1. AlCu in Pm-3m, no. 221: PBE unit-cell parameter a 2.989 Å, theoretical density 5.630 g/cm³, average distance from each atom to its closest neighbor 2.589 Å [measured: AlCu (η, C2/m): density = 5.31 g/cm³]
2. Ta2W2S5Te3 in Cm, no. 8: PBE+D3(BJ) mean atomic volume 20.4 Å³ per atom
3. MnCo2Ni in Pmma, +2% uniaxial strain along [010]: PBE unit-cell parameter a 4.950 Å, lattice parameter b 3.610 Å, lattice constant c 4.976 Å, theoretical density 8.649 g/cm³, average distance from each atom to its closest neighbor 2.467 Å, shortest bond length from Mn to its first coordination sphere 2.460 Å
4. Ta2NbWMo2 in Cmm2, no. 35, -1% equibiaxial strain in (100): SevenNet-l3i5 (machine-learned potential) mean atomic volume 16.9 Å³ per atom
5. Pb2O3 in P2_1/c, no. 14, +2.4% axial strain in the [100] direction: PBEsol mh* (harmonic average over directions) 2.757 mₑ, E(ε) − E(0) 2.847 meV atom⁻¹, uniaxial stress (tension positive) 2.559 GPa
6. Nb3VC2N2 in R3m, no. 160: r²SCAN mean atomic volume 10.5 Å³ per atom
7. AgCuCoSn in F-43m, no. 216, pressurized to 10 GPa: PBE (remark: doubtful) total magnetic moment per atom 0.11 Bohr magnetons per atom
8. 2H-WS2 in P63/mmc, -2.25% uniaxial strain along [11-20], other dimensions held: GFN1-xTB (tight binding) (remark: doubtful: it relaxed to a cell whose proportions differ from the given one's by over 8%; without LO-TO splitting) highest Γ-point phonon frequency 457 cm-1 [measured: unstrained WS2 (P63/mmc): highest zone-centre phonon = 438.3 cm⁻¹ (powder, 300 K, infrared reflectance)]
9. MgCdSnGeO6 in R3, no. 146, +1.5% equibiaxial strain in (0001): r²SCAN mean atomic volume 11.2 Å³ per atom
10. Ge2N2O in Cmc21, +3% uniaxial strain along [010], other dimensions held: PBEsol average distance from each atom to its closest neighbor 1.806 Å, shortest bond length from N to its first coordination sphere 1.840 Å, distance from nitrogen to the furthest atom in its first coordination sphere 1.858 Å
11. Mn2Co4SnSb in R-3m: LDA theoretical density 9.724 g/cm³, average distance from each atom to its closest neighbor 2.518 Å, unit-cell parameter a 4.137 Å, lattice constant c 20.26 Å, mean Sn-site bond distance (CN = 8) 2.546 Å
12. BaSrZr2O6 in Fm-3m, no. 225: PBEsol mean atomic volume 14.4 Å³ per atom
13. TaTiRu2 in P4/mmm, +3% shear strain between [110] and [001]: PBE (remark: doubtful) N(E) within ~0.2 eV of EF 0.886 states/eV per atom
14. SnZrS2Se2 in P-3m1, no. 164: optB88-vdW (remark: doubtful: it includes the strain energy of another functional's geometry) formation energy from the elements -1.01 eV atom⁻¹
15. WSiAs in P4/nmm, no. 129: PBEsol mean atomic volume 15.2 Å³ per atom
16. CdSnO2 in P4mm, no. 99: PBE calculated min. direct gap 1.112 eV